Ti4Co2AgIn4 intermetallic (P2/m, monoclinic)
functional: SevenNet-l3i5 (machine-learned potential)
volume: 18.0 Å³/atom

copper chromium selenide (CuCr5Se8) (F-43m, cubic)
functional: WC
remark: doubtful: it includes the strain energy of another functional's geometry
ΔHf: -0.48 eV per atom

K2HgSiSe4 (I-42m, tetragonal)
functional: HSE12
calculated direct band gap: 3.249 eV
harmonic mean of the directional hole effective masses: 1.103 m₀

strontium magnesium phosphide (Sr3Mg2P4) (C2/m, monoclinic)
functional: vdW-DF2
calculated Eg: 0.00 eV

tetragonal SrRuO3 (I4/mcm, tetragonal), under 1.5 GPa
functional: GGA-PBEsol
volume: 11.8 Å³/atom
measured: SrRuO3 (Pnma) at ambient pressure: volume 12.08 Å³/atom (diffraction)

cesium lithium zirconium fluoride (CsLiZrF6) (P312, trigonal), -1.5% (0001) biaxial strain
functional: DSH
calculated direct band gap: 13.00 eV

molybdenum tantalum niobium arsenide (Mo2TaNbAs6) (Cm, monoclinic)
functional: HISS
calculated Eg: 0.00 eV

SiS2 (C2/m, monoclinic)
functional: HSE
calculated Eg: 1.73 eV

Cd3Zn5S4Se4 (P3m1, trigonal)
functional: GGA-PBEsol
ΔHf: -0.66 eV per atom

Co5Pd2 intermetallic (C2/m, monoclinic)
functional: EAM (force field)
remark: without LO-TO splitting
ω_max(Γ): 257 1/cm

Li2MgCdBi2 intermetallic (P-4m2, tetragonal)
functional: r²SCAN
volume: 26.4 Å³/atom

ordered ZnS0.2Te0.8 (I-4, tetragonal)
functional: WC
ΔHf: -0.37 eV per atom

strontium scandium indium telluride (Sr2ScInTe4) (P2/m, monoclinic)
functional: mBEEF
calculated Eg: 0.00 eV

CoAu2CuSn2 intermetallic (C2/m, monoclinic)
functional: SOGGA
density of states N(E) averaged over approximately EF ± 0.4 eV: 0.638 states/eV per atom
largest atomic spin magnetic moment: 0.941 μB

Si7C5Ge2 (R3m, rhombohedral)
functional: BEEF-vdW
remark: doubtful: it includes the strain energy of another functional's geometry
ΔHf: 0.08 eV per atom

hafnium tantalum nitride (Hf3Ta5N8) (Amm2, orthorhombic)
functional: r2SCAN+SOC
ΔHf: -1.44 eV per atom

CoRuNi4Zn2C2 (I4/mmm)
functional: rMS-RPBEl
volume: 10.8 Å³/atom

CsCl-type PdAl, +0.8% (001) biaxial strain
functional: LAK
remark: doubtful: the k-mesh, or the interpolation on it, may be too coarse
strain-induced change in total energy: 0.219 meV atom⁻¹
average in-plane stress (tensile positive): 0.485 GPa

SrAlGeH (P3m1, trigonal)
functional: SevenNet-0 (machine-learned potential)
minimum optical phonon frequency ω_min at the Γ point (imaginary modes negative): 83.13 1/cm

CdS (P63mc)
functional: GGA-PBEsol
calculated Eg: 1.03 eV
measured: CdS (phase not stated): band gap 2.42 eV (direct, bulk)

scandium titanium carbide (Sc2TiC2) (C2/m, monoclinic)
functional: PBEsol+DMFT
largest paramagnetic-state d-shell local moment at long times: 0.036 μB
maximum equal-time d-shell moment: 1.519 μB
quasiparticle mass enhancement: 1.050

Sr2OTe (P4/nmm, tetragonal)
functional: OFR2
average electron effective mass: 0.36 m₀

Cr5Ir intermetallic (P4/mmm, tetragonal), under 8 GPa
functional: GGA-PBEsol
remark: doubtful: the average over energy may be far from the value at the Fermi level itself, and can even change the other way
density of states N(E) averaged over approximately EF ± 0.2 eV: 1.007 states/eV per atom

lithium sodium bismuth selenide (LiNaBi2Se4) (P2/m, monoclinic)
functional: GGA-PBEsol
lattice parameter along the a axis: 7.157 Å
length of lattice vector b: 4.133 Å
lattice parameter c: 7.164 Å
D_calc: 6.344 g/cm3
mean nearest-neighbour distance: 2.905 Å
β angle of the conventional unit cell: 109.4 deg